DFT results

At the HSE level, a (100) slab of KMoPO₅Cl (No. 129) (t_film = 6.4 Å) shows a net spin moment of 0.11 μ_B/atom.
According to HSE, a (100) slab of MnFe₇ (No. 65) (t_film = 6.9 Å) has a net spin moment of 3.04 μ_B/atom.
According to r²SCAN, a (010) slab of MnFeB₂ (No. 38) (t_film = 7.2 Å) has a net spin moment of 1.19 μ_B/atom.
According to r²SCAN, a (100) slab of VCo₄Ga₃ (No. 139) (t_film = 4.0 Å) (remark: doubtful) has a net spin moment of 0.46 μ_B/atom.
According to r²SCAN, RuCo4Ni3 (Pmm2) has a net spin moment of 1.30 μ_B/atom.
According to HISS, FePd₄Pt₄ (No. 12) has a net spin moment of 0.78 μ_B/atom.
At the HSE12 level, a (10-10) slab of KFeMo₂O₈ (No. 164) (t_film = 9.8 Å) shows a net spin moment of 0.42 μ_B/atom.
According to r²SCAN, a (11-20) slab of AgMnSe₂ (No. 164) (t_film = 5.6 Å) has a net spin moment of 1.00 μ_B/atom.
According to HSE, the (10-10) surface of Cs2LiCrBr6 (P-3m1) (12.9 Å film) has a net spin moment of 0.30 μ_B/atom.
According to r²SCAN, a (001) slab of Fe₃Pt₂ (~9 Å slab cut parallel to {100} of the cubic parent structure, with Mn occupying the outermost Fe sites) has a net spin moment of 2.48 μ_B/atom.
According to HSE, a (110) film of Fe3PtNi2 (about 7 Å thick (on the ordered crystal's own axes), with Mn for the outermost Fe) has a net spin moment of 2.17 μ_B/atom.
According to HSE, a (100) slab of VSnO₄ (No. 109) (t_film = 9.8 Å) has a net spin moment of 0.17 μ_B/atom.
According to GAM, a (100) slab of MnNi₃ (No. 139) (t_film = 8.8 Å) has a net spin moment of 1.42 μ_B/atom.
According to DFT-LDA, a (10-10) slab of NiRhF₆ (No. 148) (t_film = 4.3 Å) has a net spin moment of 0.37 μ_B/atom.
According to GGA-PBEsol, the (110) surface of LaTa2Fe3 (P4/mmm) (4.3 Å film) has a net spin moment of 0.41 μ_B/atom.
As measured, MnSb2O6 (P-31m) has a saturation moment per atom of 0.5444 μB (powder, in a saturating field, 2.4 K, pulsed-field magnetisation up to 25 T). At the N12 level, manganese antimonate (No. 162) shows a net spin moment of 0.56 μ_B/atom.
According to GGA-PBEsol, a (101) slab of CoPt (No. 129) (t_film = 10.0 Å) has a net spin moment of 1.06 μ_B/atom.
According to GGA-PBEsol, a (11-20) slab of Co₂Pd₂Ni (No. 160) (t_film = 5.2 Å) has a net spin moment of 1.01 μ_B/atom.
At the AM05 level, Co₂NiPtCu₆ (No. 6) shows a net spin moment of 0.32 μ_B/atom.
At the HSE12s level, a (10-10) slab of Fe₂Ge (about 11 Å thick, with nickel in place of the outermost iron) shows a net spin moment of 1.74 μ_B/atom.
At the HSE12s level, RuNi₈ (No. 139) shows a net spin moment of 1.05 μ_B/atom.
At the r²SCAN level, a (10-10) slab of CeAgPb (No. 186) (t_film = 4.2 Å) shows a net spin moment of 0.47 μ_B/atom.
According to DFT-LDA, a sheet of MnSn2O2Cl2 (C2/m) (1 layer) (remark: not the ground state) has a net spin moment of 0.71 μ_B/atom.
At the GGA-PBEsol level, MnFe₂Co (No. 187) shows a net spin moment of 0.34 μ_B/atom.